Simulation summary

According to r2SCAN+rVV10, from the Fermi surface, Sc3C2 [R-3m, No. 166] has a mean intraband plasma frequency of 2.03 eV.

At the HSE06 hybrid DFT level, K2MgZrMo4O16 [C2/m, No. 12] shows a calculated bandgap energy of 4.6 eV.

Experiment gives InSb (F-43m) a shear modulus of 23 GPa (isotropic average). Experiment gives InSb (zincblende, F-43m) a Young's modulus of 61.9 GPa (isotropic polycrystal average). At the r2SCAN+rVV10 level, wurtzite InSb [P63mc] shows a shear modulus of elasticity of 22 GPa and a Young modulus of 57 GPa.

According to Ziman's formula (on r2SCAN's electron-phonon coupling, with PBEsol's spin-orbit correction), TaVP [Pnma, No. 62] has a temperature coefficient of the phonon-limited resistivity at 300 K (r2SCAN, with any spin-orbit correction) of 0.381 % per K.

According to r2SCAN meta-GGA, CaTb2S4 [I-42d, No. 122] has a density of 5.46 g/cc and a formation energy ΔE_cp relative to the most competing phases of 25 meV per atom.

At the r2SCAN with the gap of HSE06, with independent particles level, R-niobia shows a maximum principal long-wavelength index of refraction of 2.24 and a Wemple–DiDomenico oscillator energy of 7.6 eV.

At the r2SCAN meta-GGA level, Ba2SnS4 [P2_1/c, No. 14] shows a magnetization M of 0.0 Bohr magnetons per atom.

At the r2SCAN+rVV10 level, GeP2Se6 [R3] shows a shear modulus of elasticity of 16 GPa and a Young modulus of 39 GPa.

At the r2SCAN with the gap of HSE06, with independent particles level, SrGaTaO5 [C2/c, No. 15] shows a film k at 193 nm of 0.79.

According to r2SCAN+rVV10, the (001) surface of Mg2Ni2Sn [Immm] (no spin) has a vacuum work function of 3.2 eV.

According to r2SCAN meta-GGA, a (110)-oriented Y3Ge6N11 surface [P4bm, No. 100] has a VBM depth below vacuum of 3.7 eV.

At the HSE06, of the electrons alone, at long wavelengths level, zircon-type terbium chromate(V) shows a refractive index n of 2.005 and a n_max − n_min of 0.217.

At the r2SCAN, for the best-conducting or the mean polarisation level, Fe2MnSi [Fm-3m] (remark: above a zero of ε1 at 1.01 eV that is too damped to count) shows an energy of the first plasmon for the polarisation of highest conductivity or averaged over polarisations of 21.92 eV.

At the r2SCAN meta-GGA level, TaVW [Imma] shows a density of 14.31 g/cc, a formation energy ΔE_cp relative to the most competing phases of 12 meV per atom, a cohesive energy (E_coh) of 7.01 eV atom⁻¹ and an electronic DOS g(E_F) of 0.44 per eV per atom.

As measured, GeO2 (P42/mnm) has a formation enthalpy of -580.1 kJ/mol (298.15 K). At the HSE06 hybrid DFT level, rutile germanium oxide [P4_2/mnm, No. 136] shows a formation energy from the elements of -1.7 eV atom⁻¹.

According to r2SCAN meta-GGA, Ba2NiO4 [I4/mmm, No. 139] has a formation energy from the elements of -2.1 eV atom⁻¹.